DFT results

Calculations on a neutral vanadium interstitial in VAl2Cl8 (No. 15) (44-atom cell) with BEEF-vdW yield a calculated maximum gap around the Fermi energy of 0.792 eV and a calculated HOMO-LUMO energy gap ΔEHL of 0.792 eV.
With HSE, we obtain for a neutral O interstitial in Rb2FeSe2O6 (R-3m) (44-atom cell) (remark: doubtful) a calculated maximum gap around the Fermi energy of 1.747 eV.
Calculations on RuAl2 (Fddd) with HSE yield a calculated maximum gap around the Fermi energy of 0.603 eV and a calculated HOMO-LUMO energy gap ΔEHL of 0.603 eV. In the lab, it shows a band gap of 0.3 eV (polycrystal, 95% dense, Arrhenius fit of resistivity above 500 K).
With HSE, we obtain for Pb substituting for Mo in scheelite-type CaMoO4 (I41/a) (1 in 8) a calculated maximum gap around the Fermi energy of 2.144 eV, a calculated HOMO-LUMO energy gap ΔEHL of 0.478 eV, a net μ_spin per cell of 2 μB and a largest local spin magnetic moment μ_spin of 0.690 μB. In experiments on undoped CaMoO4 (I41/a), the band gap is 4.76 eV (single crystal, optical absorption edge).
With r2SCAN+rVV10, we obtain for a neutral oxygen vacancy (V_O) (site 1 of 2) in SrCaCr2O8 (No. 119) (36-atom cell) (remark: doubtful) a calculated maximum gap around the Fermi energy of 2.120 eV.
Calculations on langasite-type La3Ga5SnO14 with TPSSh yield a calculated maximum gap around the Fermi energy of 4.595 eV and a calculated HOMO-LUMO energy gap ΔEHL of 4.595 eV. As measured, it has a band gap of 4.6 eV (langasite family).
With DD-RSH-CAM, we obtain for a neutral O vacancy (site 6 of 8) in Na2Te3Mo3O16 (C2) (24-atom cell) (remark: doubtful) a calculated maximum gap around the Fermi energy of 3.917 eV. Experimentally, undoped Na2Te3Mo3O16 (C2) has a band gap of 2.95 eV.
With TPSSh, we obtain for GeSe2 (I-42d) a calculated maximum gap around the Fermi energy of 2.436 eV and a calculated HOMO-LUMO energy gap ΔEHL of 2.436 eV. In experiments on GeSe2 (amorphous), the optical gap is 2.18 eV (298 K, Tauc gap).